First-principles data

DFT-HSE06 run on Ru2Al3 (I4/mmm), -1.5% biaxial strain in the (110) plane finished: density of states within about 0.2 eV of the Fermi level = 0.179 states/eV per atom, energy relative to the unstrained cell = 7.913 meV/atom, mean in-plane stress, positive in tension = -6.542 GPa
DFT-r2SCAN run on CuV2O6 (P-1, no. 2) finished: lowest optical phonon at the zone centre (negative if imaginary) = 103.9 cm⁻¹
r2SCAN+rVV10 run on CaAgSeBr (R-3m, no. 166) finished: hole mass (harmonic mean over directions) = 0.778 m_e
DFT (LDA) run on SrNbNO2 (P4mm, no. 99) finished: volume = 13.2 Å³ per atom
DFT-HSE06 run on BeHg4Se5 (I-4, no. 82) finished: density = 7.605 g/cm³, mean distance to the nearest neighbour = 2.457 Å, lattice constant a = 9.391 Å, lattice constant c = 5.973 Å, mean distance from the Se site to its first shell of neighbours = 2.457 Å
PET-MAD-S 1.6 (machine-learned potential) run on ordered Ge0.5SiSn0.5PbC2 (P1, no. 1), -1% strain applied along the [001] axis finished: volume = 16.2 Å³ per atom
SCAN run on Zr2AlSb3 (P-4m2, no. 115) finished: formation energy = -0.64 eV per atom
DFT-PBEsol run on SrPbAlTaO6 (F-43m, no. 216) finished: formation energy = -2.76 eV per atom
DFT (LDA) run on Cd4HgZnS6 (P3m1, no. 156) (remark: doubtful: it includes the strain energy of another functional's geometry) finished: formation energy = -0.62 eV per atom
DFT-HSE06 run on Cu2ZnSiS2Se2 (C2, no. 5) finished: calculated band gap = 2.05 eV
GW (G₀W₀@r2SCAN) run on MgZn2O3 (I4/mmm), at 1.5 GPa finished: calculated band gap = 3.63 eV [experiment: MgZn2O3 (alloy, P63mc): band gap = 3.99 eV (film, optical transmission)]
DFT-r2SCAN run on Ta6O (C2/m), +2.4% biaxial strain in the (001) plane (remark: without LO-TO splitting) finished: highest zone-center phonon frequency = 635 cm⁻¹
DFT-PBEsol run on Ca2PdSe (R-3m, no. 166) finished: mean electron effective mass = 0.09 electron masses
DFT-r2SCAN run on CuAl3As2Se2 (P-4m2, no. 115) finished: lowest optical phonon at the zone centre (negative if imaginary) = 61.14 cm⁻¹, mean electronic relative permittivity = 7.585, long-wavelength refractive index (mean over directions) = 2.754
vdW-DF2 run on ScZr2 (I4/mmm, no. 139) finished: density of states within about 0.2 eV of the Fermi level = 1.716 states/eV per atom, shear modulus (Hill average) = 25.79 GPa, Young's modulus (Hill average) = 69.27 GPa, elastic constant C11 = 115.4 GPa, elastic constant C12 = 40.99 GPa, elastic constant C13 = 63.07 GPa
optB86b-vdW run on MoRh (P21/m) finished: density of states within about 0.2 eV of the Fermi level = 0.788 states/eV per atom, mean Fermi velocity = 5.020 10⁵ m/s
SevenNet-0 (machine-learned potential) run on YIn2ScO6 (P1) (remark: without LO-TO splitting) finished: highest zone-center phonon frequency = 615 cm⁻¹
DFT-r2SCAN run on ordered SrLuCuSe1.5S1.5 (Cm, no. 8), uniaxial strain ∥ [010]: +3%, transverse dimensions constant finished: calculated smallest direct gap = 1.682 eV
DFT-PBEsol run on B3Al2P4As (R3m, no. 160) finished: lowest optical phonon at the zone centre (negative if imaginary) = 49.33 cm⁻¹
DFT-PBEsol run on Sr2Cu2MgO2Se2 (I4/mmm, no. 139) (remark: doubtful) finished: static dielectric constant = 16.3
EAM (force field) run on L21 Co2FeAl finished: volume = 12.2 Å³ per atom
DFT-r2SCAN run on CdCo2P2 (I4/mmm), -0.75% biaxial strain in the (100) plane finished: lowest optical phonon at the zone centre (negative if imaginary) = 116.8 cm⁻¹
rVV10 run on K2ThIBr5 (Cm) finished: formation energy = -1.97 eV per atom
DFT-PBEsol run on InGaTe2 (P4/mmm) finished: volume = 27.0 Å³ per atom
DFT-r2SCAN run on NiCuAl (Cmcm), +1.2% biaxial strain in the (010) plane (remark: without LO-TO splitting) finished: highest zone-center phonon frequency = 347 cm⁻¹
GFN1-xTB (tight binding) run on 2H-GaP, (11-20) in-plane biaxial strain of +0.5% finished: energy relative to the unstrained cell = 0.500 meV/atom, mean in-plane stress, positive in tension = 0.708 GPa
DFT-r2SCAN run on ZrMoN (P4/nmm, no. 129), pressure: 8 GPa (remark: without LO-TO splitting) finished: highest zone-center phonon frequency = 581 cm⁻¹
rVV10 run on Cl (P21/c, no. 14), pressure: 4.5 GPa finished: volume = 21.6 Å³ per atom [experiment: Cl (Cmce) at ambient pressure: volume = 27.53 Å³/atom (22 K, diffraction)]
r2SCAN-L run on Al3PAs2 (P3m1), +2% uniaxial strain along [1-100] finished: energy relative to the unstrained cell = 3.020 meV/atom, uniaxial stress, positive in tension = 2.331 GPa
PET-OMat-S (machine-learned potential) run on Rh10ZnCd (I4/mmm) finished: formation energy = -0.02 eV per atom
PET-OMat-S (machine-learned potential) run on 1T-PdSe2 (P-3m1), +1.5% shear strain between [0001] and [1-100] finished: lowest optical phonon at the zone centre (negative if imaginary) = 119.2 cm⁻¹
DFT-r2SCAN run on BaO (F-43m, no. 216) finished: mean electronic relative permittivity = 3.542, long-wavelength refractive index (mean over directions) = 1.882, birefringence (extraordinary less ordinary index) = 0.000 [experiment: BaO (rock-salt, Fm-3m): refractive index = 1.98 (at 589 nm); BaO (rocksalt, Fm-3m): electronic permittivity = 3.83]